Simulation summary

1. NbTiN [P4/nmm]: vdW-DF3-opt2 N(E) within ~0.2 eV of E_F 0.389 states/eV per atom
2. SrTiPt2Ga [I-4m2]: DFT (LDA) N(E) within ~0.2 eV of E_F 1.008 states/eV per atom
3. cubic perovskite CaFeO3 [Pm-3m, #221]: optB88-vdW N(E) within ~0.2 eV of E_F 0.244 states/eV per atom, electron spin polarization in an energy window around E_F -37.09 %, maximum site-projected spin moment 2.676 Bohr magnetons; vs experiment: CaFeO3 (Pnma): ordered moment 3.5 μB (for Fe, the larger of two Fe moments, in a spiral model, at 15 K, by neutron diffraction, on a powder)
4. Ag1 Ni4 W1 [F-43m, #216]: HISS N(E) within ~0.2 eV of E_F 0.613 states/eV per atom
5. Al3 Cu1 Fe2 [P4/mmm, #123]: hybrid DFT (HSE06) N(E) within ~0.2 eV of E_F 0.231 states/eV per atom
6. Au1 Cu1 Pd1 Sn1 [I-4m2, #119]: DFT (r2SCAN) N(E) within ~0.2 eV of E_F 0.347 states/eV per atom, ⟨v_F⟩ 10.04 10⁵ m/s, direction-averaged Drude plasma frequency 7.653 eV, basal-plane Drude plasma energy ħω_p 7.303 eV, bare c-axis plasma frequency ω_p,c 8.310 eV, bulk resistivity × MFP, directional mean 8.710 10⁻¹⁶ Ω m²
7. Cu2 Pd1 Pt5 [I4/mmm, #139]: MGGAC N(E) within ~0.2 eV of E_F 0.804 states/eV per atom
8. Ti2Ru [P-3m1]: WC N(E) within ~0.2 eV of E_F 1.044 states/eV per atom, electron spin polarization in an energy window around E_F -2.99 %, maximum site-projected spin moment 0.569 Bohr magnetons
9. beta1-Cu3Al [Fm-3m, #225]: MVS N(E) within ~0.2 eV of E_F 0.253 states/eV per atom, ⟨v_F⟩ 12.36 10⁵ m/s
10. Ag2 Au1 Mn1 S4 [I-42m, #121], -0.5% biaxial strain in the (001) plane: hybrid DFT (HSE06) N(E) within ~0.2 eV of E_F 0.340 states/eV per atom, electron spin polarization in an energy window around E_F 77.45 %, maximum site-projected spin moment 3.848 Bohr magnetons
11. B4 Sc1 W2 [Immm, #71]: DFT (LDA) N(E) within ~0.2 eV of E_F 0.207 states/eV per atom
12. Al2 Pt3 Sc1 [P4/mmm, #123]: hybrid DFT (HSE06) N(E) within ~0.2 eV of E_F 0.336 states/eV per atom
13. Al3 Cu1 Ga2 Y3 [P-62m, #189]: DFT-PBEsol N(E) within ~0.2 eV of E_F 0.410 states/eV per atom, Voigt–Reuss–Hill shear modulus 61.84 GPa, Young's modulus E in the Hill approximation 150.1 GPa, elastic constant C11 150.1 GPa, elastic constant C12 51.63 GPa, elastic constant C13 57.71 GPa
14. FeSb2 [I4/mcm]: TM N(E) within ~0.2 eV of E_F 0.599 states/eV per atom, electron spin polarization in an energy window around E_F -18.98 %, maximum site-projected spin moment 2.285 Bohr magnetons
15. Cu4 La1 Zn1 [F-43m, #216], on the lattice of LaAuCu4: DFT (r2SCAN) N(E) within ~0.2 eV of E_F 0.469 states/eV per atom, direction-averaged Drude plasma frequency 4.335 eV, bulk resistivity × MFP, directional mean 12.92 10⁻¹⁶ Ω m²
16. Mo1 V7 [I4/mmm, #139]: hybrid DFT (HSE06) N(E) within ~0.2 eV of E_F 1.109 states/eV per atom
17. Ba3 Zn2 [P-3m1, #164]: AM05 N(E) within ~0.2 eV of E_F 1.176 states/eV per atom
18. Cr6 S1 [P-31m, #162]: GAM N(E) within ~0.2 eV of E_F 1.177 states/eV per atom, Voigt–Reuss–Hill shear modulus 78.78 GPa, Young's modulus E in the Hill approximation 209.3 GPa, elastic constant C11 320.6 GPa, elastic constant C12 146.8 GPa, elastic constant C13 154.1 GPa
19. S5 Ta2 [Cmmm, #65]: DFT-PBEsol N(E) within ~0.2 eV of E_F 0.531 states/eV per atom, Voigt–Reuss–Hill shear modulus 37.13 GPa, Young's modulus E in the Hill approximation 96.67 GPa, ν_VRH 0.302, polycrystalline longitudinal sound velocity 5.014 km/s, transverse wave speed c_T in a polycrystalline solid 2.672 km/s
20. Al1 Bi3 Ga3 P1 [Pmm2, #25]: DFT (LDA) N(E) within ~0.2 eV of E_F 0.079 states/eV per atom
21. Ge2 Mo1 Ti2 Zr1 [P4mm, #99]: hybrid DFT (HSE06) N(E) within ~0.2 eV of E_F 0.451 states/eV per atom
22. hexagonal W2N3: DFT (LDA) N(E) within ~0.2 eV of E_F 0.429 states/eV per atom
23. LaYAgZn [P4mm]: DFT-PBEsol N(E) within ~0.2 eV of E_F 0.978 states/eV per atom, ⟨v_F⟩ 2.739 10⁵ m/s, Voigt–Reuss–Hill shear modulus 24.03 GPa, Young's modulus E in the Hill approximation 63.90 GPa, elastic constant C11 81.27 GPa, elastic constant C12 51.45 GPa
24. S1 Se5 Sn2 W1 [P3m1, #156]: DFT (r2SCAN) N(E) within ~0.2 eV of E_F 0.188 states/eV per atom